Simulation summary

With DFT-PBEsol, we obtain for NaLaTi2O6 [P4/mmm] (-2% biaxial strain in the (100) plane) (remark: doubtful) an electron effective mass of 0.59 m₀.

Calculations on Cu3Au-type Pt3V with DFT (LDA) yield a net magnetic moment μ of 0.32 Bohr magnetons per atom. In experiments on it, the saturation moment per atom is 0.025 μB (4.2 K, high-field magnetization to 150 kOe).

Calculations on Cd2GaFe3 [P4/mmm] with DFT-PBEsol yield an electronic density of states near the Fermi level (within about 0.2 eV) of 0.871 states/eV per atom, a spin polarisation in the vicinity of the Fermi level of -53.78 %, a largest on-site spin moment of 2.559 μ_B, a magnetocrystalline anisotropy K per atom (K > 0 for an easy axis) of -0.003 meV/atom, a magnetocrystalline anisotropy energy density (positive for an easy axis) of -0.032 MJ/m³ and an orbital magnetic moment of the most magnetic element of 0.074 μ_B.

Calculations on V2CoIrSi2 [P-4m2] with PBE0 yield a calculated Eg (direct) of 2.046 eV.